Calculated properties

| crystal | symmetry | measured | theory | remark | result |
|---|---|---|---|---|---|
| CuSe3Br | Pmna, No. 53 | a = 14.363, b = 4.488, c = 7.696 Å (diffraction, on the paper's own axes) | BLYP | it relaxed far from the starting structure | lattice parameter along the a axis 14.824 Å; cell parameter along the b axis 5.550 Å; lattice parameter c 7.652 Å |
| Ba3Sr2Ti5O15 | C2/m, No. 12 | - | r2SCAN+D3 | - | lattice parameter along the a axis 16.739 Å; cell parameter along the b axis 5.585 Å; lattice parameter c 6.840 Å; beta 105.80 degrees |
| K2AgIn3Se6 | C2/c, No. 15 | - | BLYP | - | lattice parameter along the a axis 12.217 Å; cell parameter along the b axis 12.189 Å; lattice parameter c 22.166 Å; beta 98.37 degrees |
| orthorhombic lanthanum orthoferrite | Pnma, No. 62 | a = 5.56, b = 7.85, c = 5.56 Å (orthorhombic perovskite, 300 K, Pnma setting, neutron powder diffraction, on the paper's own axes) | PBE | - | lattice parameter along the a axis 5.653 Å; cell parameter along the b axis 7.889 Å; lattice parameter c 5.555 Å |
| BaMn2Sb2 | I4/mmm, No. 139 | a = 4.39, c = 14.28 Å (single crystal, 6 K, single-crystal neutron diffraction) | B3LYP | - | lattice parameter along the a axis 4.515 Å; lattice parameter c 14.853 Å |
| Cs2CdGe3S8 | P212121 | a = 7.419, b = 12.51, c = 17.084 Å (293 K, diffraction, on the paper's own axes) | BEEF-vdW | - | lattice parameter along the a axis 7.618 Å; cell parameter along the b axis 13.367 Å; lattice parameter c 17.500 Å |
| RhGa3 | P42/mnm, No. 136 | a = 6.481, c = 6.527 Å (powder XRD) | LDA | - | lattice parameter along the a axis 6.402 Å; lattice parameter c 6.490 Å |
| potassium peroxide (K2O2) | Cmce, No. 64 | a = 6.736, b = 7.001, c = 6.479 Å (diffraction, on the paper's own axes) | PBE | - | lattice parameter along the a axis 6.809 Å; cell parameter along the b axis 7.055 Å; lattice parameter c 6.557 Å |
| rutile iridium dioxide | - | a = 4.49, c = 3.14 Å (rutile) | AM05 | - | lattice parameter along the a axis 4.474 Å; lattice parameter c 3.146 Å |
| ferruccite (sodium fluoroborate) | - | a = 6.837, b = 6.262, c = 6.792 Å (diffraction, on the paper's own axes) | rev-vdW-DF2 | - | lattice parameter along the a axis 6.832 Å; cell parameter along the b axis 6.170 Å; lattice parameter c 6.837 Å |
| titanium beryllide (TiBe12) | I4/mmm, No. 139 | a = 7.36, c = 4.195 Å (ThMn12 type) | vdW-DF3-opt2 | - | lattice parameter along the a axis 7.298 Å; lattice parameter c 4.125 Å |
| tin tetrafluoride (SnF4) | I4/mmm, No. 139 | a = 4.05, c = 7.93 Å (tetragonal) | PBEsol | - | lattice parameter along the a axis 4.105 Å; lattice parameter c 8.174 Å |